{"compound": "Ge₃Sn₂S₅Se₅", "space_group": "P3m1, #156", "method": "rVV10", "V/N [Å³/atom]": 23.4}
{"compound": "orthorhombic antimony selenide", "space_group": "Pnma, #62", "system": "-1% biaxial strain in the (100) plane", "measured": "unstrained Sb2Se3 (Pnma): volume = 27.09 Å³/atom (diffraction)", "method": "rVV10", "V/N [Å³/atom]": 28.6}
{"compound": "Pb₆CdSe₇", "space_group": "I4/mmm, #139", "method": "r²SCAN", "V/N [Å³/atom]": 28.7}
{"compound": "In₂Ga₂AsSb₃", "space_group": "P4̄m2, #115", "method": "GGA-PBEsol", "V/N [Å³/atom]": 29.9}
{"compound": "BiAlPAs", "space_group": "Cc, #9", "method": "MACE-MPA-0 (machine-learned potential)", "V/N [Å³/atom]": 25.6}
{"compound": "TiIr₇", "space_group": "Fm3̄m, #225", "system": "+2% biaxial strain in the (001) plane", "method": "HSE", "V/N [Å³/atom]": 14.4}
{"compound": "SrThF₆", "space_group": "Fm3̄m, #225", "method": "HSE", "V/N [Å³/atom]": 25.2}
{"compound": "Cu₂SiS₃", "space_group": "Cmc2₁, #36", "system": "+2% uniaxial strain along [100]", "method": "LDA", "V/N [Å³/atom]": 16.8}
{"compound": "MoAl₅", "space_group": "Amm2, #38", "measured": "MoAl5 (R-3c): volume = 15.47 Å³/atom (diffraction)", "method": "LDA", "V/N [Å³/atom]": 15.2}
{"compound": "MgSc₂Pd₃", "space_group": "P4/mmm, #123", "system": "at 10 GPa", "method": "AM05", "V/N [Å³/atom]": 15.7}
{"compound": "RbSnInBr₆", "space_group": "P312, #149", "method": "PET-MAD-S 1.6 (machine-learned potential)", "V/N [Å³/atom]": 39.2}
{"compound": "Sc₂NbZn", "space_group": "P4/mmm, #123", "method": "GGA-PBEsol", "V/N [Å³/atom]": 18.8}